Calculated properties

* hexagonal Hf8LuY3Zr4 (P-6m2, #187): PBEsol average volume per atom 23.4 A^3/atom
* cubic lithium fluoride (Fm-3m, #225), neutral F self-interstitial (F_{i}), supercell of 32 atoms: PBE net magnetic moment of the simulation cell (spin only) 1 μB, maximum local spin moment 0.406 μB
* InAl2 (P-3m1): PBE lattice parameter along the a axis 3.098 Å, c lattice constant 7.351 Å, mass density 4.587 g/cc, average nearest-neighbour interatomic distance 2.910 Å, mean In–neighbor distance (12 nearest neighbors) 3.122 Å
* monoclinic GaIn2Li3O6 (C2/m, #12): PBE average volume per atom 10.8 A^3/atom
* HfTi3O8 (Cm), neutral O vacancy (site 1 of 8), 36-atom cell: HSE03 (remark: doubtful) net magnetic moment of the simulation cell (spin only) 2 μB
* (010) monoclinic BiGa2In2P3 surface (Cm, #8), 10.2 Å slab: LDA (remark: doubtful: it includes the strain energy of another functional's geometry) specific surface energy 0.58 J m⁻²
* (100) orthorhombic Se2Sn3Te surface (Immm, #71), 4.4 Å slab: HSE06 calculated min. direct gap 1.439 eV
* tetragonal As2CoMnNa2 (P-4m2, #115), neutral vacant Na site (Va_{Na}), supercell of 24 atoms: PBEsol (remark: doubtful) mean density of states in a window of roughly ±0.4 eV centred on EF 0.537 states/eV per atom, degree of spin polarisation around EF -4.93 %, net magnetic moment of the simulation cell (spin only) 5.233 μB, maximum local spin moment 2.245 μB
* hexagonal hafnium(IV) sulfide (P63/mmc, #194), atomically thin sheet, layer count 2: LDA valence band maximum below the vacuum level 6.72 eV
* CuZnSn (Fmmm): PET-MAD-S 1.6 (machine-learned potential) bulk modulus B0 66 GPa
* cubic BaTiO3 (Pm-3m): PBEsol mass density 6.122 g/cc, average nearest-neighbour interatomic distance 2.157 Å, lattice parameter along the a axis 3.984 Å, mean Ba–neighbor distance (12 nearest neighbors) 2.817 Å [measured: density = 6.017 g/cm³ (cubic, above 393 K), a = 4.012 Å (cubic perovskite, above 200 C)]
* monoclinic GePbSi8Sn2 (Cm, #8): r2SCAN (remark: doubtful: it includes the strain energy of another functional's geometry) E_f 0.18 eV atom⁻¹
* CdZnTe2 (P3m1), (11-20) surface, 4.5 Å film: PBE average nearest-neighbour interatomic distance 2.641 Å, extent of the slab's atomic coordinates along the surface normal 2.915 Å, shortest interatomic distance 2.593 Å
* NbNO (I41md), (110) surface, 7.0 Å film: HSE06@PBE calculated bandgap energy 3.33 eV [measured: NbNO (P21/c): band gap = 2.1 eV (film)]
* c-elemental silicon, P on a lattice site (P_{Si}), 6.25% P-doped: WC calculated E_LUMO − E_HOMO 0.000 eV
* PtNi2CuAl6 (P3m1), Sn substituting for Al (next to 6 Ni), 1 in 18: LDA (remark: doubtful: it includes the strain energy of another functional's geometry) substitution energy 0.96 eV
* beta-gallium monoselenide, atomically thin sheet, layer count 3: PBE0@PBE conduction band minimum below the vacuum level 3.37 eV [measured: GaSe (phase not stated): electron affinity = 3.35 eV]
* GaIn5Se2Te4, atomically thin sheet: PBE0@PBE conduction band minimum below the vacuum level 3.31 eV
* trigonal ordered InP0.5Sb0.5 (P3m1, #156): PBE (remark: doubtful: the k-mesh, or the interpolation on it, may be too coarse) transverse acoustic velocity vT in polycrystalline form 2.065 km/s, Debye temperature ΘD from the average sound velocity 217.7 K
* indium(II) telluride, neutral vacant Te site (Va_{Te}) in a sheet, 36-atom simulation cell, Te-rich chemical potentials: AM05 (remark: doubtful: it includes the strain energy of another functional's geometry) defect formation enthalpy ΔHf 2.00 eV
* (0001) hexagonal chromium disilicide surface (P6422, #181), 10.6 Å slab: PBEsol (remark: doubtful: it includes the strain energy of another functional's geometry) specific surface energy 2.14 J m⁻²
* (11-20) trigonal AsGaInSb surface (P3m1, #156), 8.7 Å slab: PBE+D3 calculated min. direct gap 0.902 eV
* trigonal C3MoSi2 (P3m1, #156), neutral vacant C site (Va_{C}) (site 2 of 6), 48-atom supercell, referenced to the pure elements: revPBE (remark: doubtful: it includes the strain energy of another functional's geometry) defect formation enthalpy ΔHf 3.29 eV
* monoclinic Si2Ta3W (C2, #5), As on the Si site (As_{Si}) (next to 2 Si and 8 Ta), 12.5% As-doped: RPBE mean density of states in a window of roughly ±0.4 eV centred on EF 0.636 states/eV per atom